Computed values

When AuSb3O6 [P2/m, #10] (pressure: 5 GPa) is calculated with PET-OMAD-S (machine-learned potential), the mean atomic volume is 14.0 Å3/atom. We ran rSCAN on Sc2Zr3N4 [P-3m1] and found that its mean atomic volume is 13.1 Å3/atom. We ran PET-MAD-S 1.6 (machine-learned potential) on Cu2MgCl4 [Aem2, #39] (pressure: 0.5 GPa) and found that its mean atomic volume is 21.8 Å3/atom. When Nb8In [I4/mmm] is calculated with DFT (PBEsol), the mean atomic volume is 17.9 Å3/atom. We ran r2SCAN+rVV10 on La4Ni6Au2SiGe7 [I-42m] and found that its mean atomic volume is 17.6 Å3/atom. We ran r2SCAN meta-GGA on CdPbSeTe [P4/nmm, #129] and found that its mean atomic volume is 29.6 Å3/atom. We ran r2SCAN+D3(BJ) on MnFeSe2 [P-4m2, #115] (-1.5% axial strain in the [001] direction) and found that its mean atomic volume is 18.2 Å3/atom. We ran PBEsol+SOC on Sr2CoGe [R3m, #160] and found that its mean atomic volume is 29.8 Å3/atom. When Fe3CuN [Pm-3m] is calculated with r2SCAN meta-GGA, the mean atomic volume is 10.9 Å3/atom. We ran r2SCAN+D3(BJ) on P [Pm-3m] and found that its mean atomic volume is 14.1 Å3/atom. In experiments on P (Cmce), the volume is 19.03 Å³/atom (293 K, diffraction). When Al3CdBi [P21/m] is calculated with BEEF-vdW, the mean atomic volume is 22.0 Å3/atom. We ran DFT-LDA on MnPd2Ni [P4/mmm, #123] (remark: not the ground state) and found that its mean atomic volume is 12.9 Å3/atom. When SrMg2InGe [I4mm, #107] is calculated with r2SCAN meta-GGA, the mean atomic volume is 25.4 Å3/atom. We ran EAM (force field) on FeCoPdNi [P2/m] and found that its mean atomic volume is 12.2 Å3/atom. When WFeNi6 [P4/mmm] (at 10 GPa) is calculated with PET-OMat-S (machine-learned potential), the mean atomic volume is 11.0 Å3/atom. When In2ZrCl6 [R-3, #148] is calculated with rev-vdW-DF2, the mean atomic volume is 27.6 Å3/atom. When W5Ge3 [I4/mcm, #140] ((001) plane strained biaxially by -1%) is calculated with MACE-MPA-0 (machine-learned potential), the mean atomic volume is 14.8 Å3/atom. We ran AM05 on Au4Zn2Al [I4/mmm, #139] ((001) plane strained biaxially by +1.6%) (remark: doubtful: it relaxed to a cell whose proportions differ from the given one's by over 8%) and found that its mean atomic volume is 16.6 Å3/atom. We ran AM05 on Ca2TiO4 [I4/mmm, #139] and found that its mean atomic volume is 12.3 Å3/atom. When HfNbCPb [P-3m1] is calculated with SOGGA, the mean atomic volume is 16.6 Å3/atom. We ran HSE06 hybrid DFT on CaTaNO2 [P4mm, #99] and found that its mean atomic volume is 13.4 Å3/atom. We ran SevenNet-0 (machine-learned potential) on Nb6ON5 [I4/mmm, #139] and found that its mean atomic volume is 12.8 Å3/atom. We ran DFT (PBEsol) on HfZr [P-6m2, #187] ((0001) plane strained biaxially by +2%) and found that its mean atomic volume is 22.6 Å3/atom. We ran HSE06 hybrid DFT on Pb4CdTe5 [C2/m, #12] and found that its mean atomic volume is 33.2 Å3/atom.